Calculated properties

Crystal, Space group, Case, Theory, Remark, Result, experiment
RuMn3N, C2, -, PBEsol, not the ground state; doubtful, electronic density of states near the Fermi level (within about 0.2 eV) 1.046 states/eV per atom; near-EF spin polarization 10.87 %; highest spin magnetic moment among all atomic sites 2.351 μ_B, -
PtS2, -, sheet, PBE, -, calculated Eg 1.78 eV, -
LiNiO6Cl, "P312, no. 149", -, SevenNet-l3i5 (machine-learned potential), without LO-TO splitting, maximum zone-center phonon frequency (no LO-TO splitting) 608 1/cm, -
CuInBr4, "P3m1, no. 156", -, PBE+D3(BJ), -, electronic density of states near the Fermi level (within about 0.2 eV) 0.984 states/eV per atom; near-EF spin polarization -32.72 %; highest spin magnetic moment among all atomic sites 0.301 μ_B, -
W3TeO12, "Amm2, no. 38", -, PBEsol, -, atomic volume 13.8 Å3/atom, -
Ti3NbN4, "I4/mmm, no. 139", -, PBE, -, electronic density of states near the Fermi level (within about 0.2 eV) 0.447 states/eV per atom, -
LiAlO2, "P41212, no. 92", -, MACE-MPA-0 (machine-learned potential), -, atomic volume 10.9 Å3/atom, volume = 10.52 Å³/atom (diffraction)
Nb6AlSb, Pm-3, +0.5% uniaxial strain along [111], PBEsol, -, electronic density of states near the Fermi level (within about 0.2 eV) 1.328 states/eV per atom; strain energy 0.164 meV/atom; applied uniaxial stress (σ > 0 for tension) 0.600 GPa, -
Nb2O5, "Pbam, no. 55", -, SCAN, doubtful: it includes the strain energy of another functional's geometry, formation enthalpy -2.88 eV/atom, "Nb2O5 (phase not stated): formation enthalpy = -1901 kJ/mol, or -2.815 eV/atom (298 K)"
BN, -, sheet, PET-OMAD-S (machine-learned potential), -, formation enthalpy -1.36 eV/atom, -
WReTe4, "P-6m2, no. 187", -, PBE, -, electronic density of states near the Fermi level (within about 0.2 eV) 0.574 states/eV per atom, -
spinel LiTi2O4, -, -, MACE-MPA-0 (machine-learned potential), -, atomic volume 10.7 Å3/atom, volume = 10.55 Å³/atom (diffraction)
Sc2GaAlO6, "P-6m2, no. 187", -, PBEsol, -, reciprocal of the direction-averaged inverse hole effective mass 1.128 mₑ; Voigt–Reuss–Hill shear modulus 94.74 GPa; E_VRH 245.6 GPa; C11 316.0 GPa; C12 151.3 GPa, -
BiSb3Se3Te3, -, "sheet, +2% uniaxial strain in its plane, at right angles to a shortest lattice vector", LDA, doubtful, ionization potential (IP) 5.74 eV, -
Cs6Ni2O5, "C2/m, no. 12", -, PBE+U, -, unit cell dimension a 7.485 angstrom; b lattice parameter 12.41 angstrom; unit cell dimension c 7.355 angstrom; β (conventional cell) 96.20 degrees, -
HfV5N6, P-6m2, -, PBEsol, -, C33 715.0 GPa; C44 172.5 GPa; polycrystalline Poisson's ratio ν (Hill average) 0.249; longitudinal wave speed cL in a polycrystal 8.579 km/s; shear sound speed (polycrystalline) 4.957 km/s; Debye temperature ΘD from the average sound velocity 792.6 K, -
LuInGa2O6, "P-3m1, no. 164", -3% biaxial strain in the (0001) plane, PET-OMat-S (machine-learned potential), -, atomic volume 11.7 Å3/atom, -
cubic perovskite RbVF3, -, -, PBE, -, bulk modulus K 68 GPa, -
SiC5, "P3m1, no. 156", -, PBEsol, -, formation enthalpy 0.39 eV/atom, -
ordered NbS1.5Se0.5, -, sheet, PBE, doubtful, WF 5.98 eV, -
PtCu3, "Pm-3m, no. 221", -, PBE, doubtful, mean magnitude of the group velocity on the Fermi surface 5.194 10⁵ m/s, -
ScSnSe2I, "I-4m2, no. 119", -, PBE, -, lowest zone-center optical phonon frequency (negative if imaginary) 27.02 1/cm, -
Au4In7Sb, "Amm2, no. 38", at 3 GPa, LAK, -, electronic density of states near the Fermi level (within about 0.4 eV) 0.317 states/eV per atom, -
CuAu-ordered GaAlAs2, P-4m2, +2% biaxial strain in the (001) plane, GFN1-xTB (tight binding), -, atomic volume 23.2 Å3/atom, -